Computed values

According to DD-RSH-CAM, rock-salt ZnO (Fm-3m) (+1.5% uniaxial strain along [001]) has a calculated E<sub>g</sub> of 3.62 eV. In the lab, unstrained ZnO (P63mc) shows a band gap of 3.2 eV (300 K).

According to HSE06, tetragonal Al<sub>2</sub>InP<sub>2</sub>As (I-4m2) (-4.5% isotropic strain within the (110) plane) has a calculated E<sub>g</sub> of 1.77 eV.

According to r2SCAN, orthorhombic ZrY<sub>2</sub>O<sub>5</sub> (Cmcm) has a calculated E<sub>g</sub> of 2.50 eV.

According to HSE06, hexagonal Ti<sub>3</sub>C<sub>2</sub>P (P6<sub>3</sub>/mmc) has a calculated E<sub>g</sub> of 0.00 eV.

According to HSE06, alpha-Ga<sub>2</sub>O<sub>3</sub> has a calculated E<sub>g</sub> of 4.56 eV. When Ga2O3 (R-3c) is measured, the band gap is 5.1 eV (α, corundum).

At the SCAN+rVV10 level, tetragonal SnCuNi<sub>2</sub> (I4/mmm) (+2% (001) biaxial strain, out-of-plane dimension fixed) shows a calculated E<sub>g</sub> of 0.00 eV.

According to HISS, kotulskite (PdTe) (P63/mmc) (-2.25% uniaxial strain along [0001], other dimensions held) has a calculated E<sub>g</sub> of 0.00 eV. When unstrained PdTe (P63/mmc) is measured, the band gap is 0 eV (a metal, no gap).

At the vdW-DF2 level, tetragonal MoTa<sub>2</sub>V<sub>3</sub>C<sub>6</sub> (P4mm) shows a calculated E<sub>g</sub> of 0.00 eV.

According to LDA, rhombohedral Al<sub>3</sub>In<sub>2</sub>As<sub>2</sub>Sb<sub>3</sub> (R3m) (-4.5% isotropic strain within the (0001) plane) has a calculated E<sub>g</sub> of 0.29 eV.

At the r2SCAN50 level, In2Al5P3Sb4 (R3m) shows a calculated E<sub>g</sub> of 2.66 eV.

At the r2SCAN level, orthorhombic W<sub>2</sub>VNb (Cmmm) shows a calculated E<sub>g</sub> of 0.00 eV.

At the HSE06 level, hexagonal MoZnN<sub>2</sub> (P6<sub>3</sub>/mmc) (+1% isotropic strain within the (0001) plane) shows a calculated E<sub>g</sub> of 0.98 eV.

At the HSE06+D3 level, trigonal AsSeCl (P3m1) (+3% isotropic strain within the (0001) plane) shows a calculated E<sub>g</sub> of 1.60 eV.

According to HSE06, orthorhombic AuCs<sub>2</sub>As (Cmcm) has a calculated E<sub>g</sub> of 1.49 eV.

According to WC, V2MoIr (P4/mmm) has a calculated E<sub>g</sub> of 0.00 eV.

At the HSE06 level, cubic InVF<sub>3</sub> (Pm-3m) (-3% isotropic strain within the (111) plane) shows a calculated E<sub>g</sub> of 2.32 eV.

At the r2SCANh level, Sc4Pt4Bi3Sb (P-43m) (remark: doubtful: the k-mesh, or the interpolation on it, may be too coarse) shows a calculated E<sub>g</sub> of 0.16 eV.

At the HSE06 level, tetragonal Ga<sub>2</sub>GeTe (I-42d) shows a calculated E<sub>g</sub> of 0.97 eV.

At the QSGW level, ZnAl2SnN4 (Pm) shows a calculated E<sub>g</sub> of 3.08 eV.

At the DD-RSH-CAM level, C2H3AgClN (P21/m) (at 6 GPa) shows a calculated E<sub>g</sub> of 5.31 eV.

According to PBEsol, tetragonal Mo<sub>5</sub>ZrC<sub>6</sub> (P4/mmm) has a calculated E<sub>g</sub> of 0.00 eV.

At the HSE06 level, ScPt2Al (P63/mmc) shows a calculated E<sub>g</sub> of 0.00 eV.

At the rVV10 level, rhombohedral GaS (R-3m) (remark: doubtful: it relaxed to a cell whose proportions differ from the given one's by over 8%) shows a calculated E<sub>g</sub> of 1.02 eV. Experimentally, GaS (3-layer polytype, R-3m) has a band gap of 2.55 eV (film, room-temperature photoluminescence).

At the v2-sregTM level, Sc6SiGeC2 (Fm-3m) (-1.6% biaxial strain in the (001) plane) shows a calculated E<sub>g</sub> of 0.00 eV.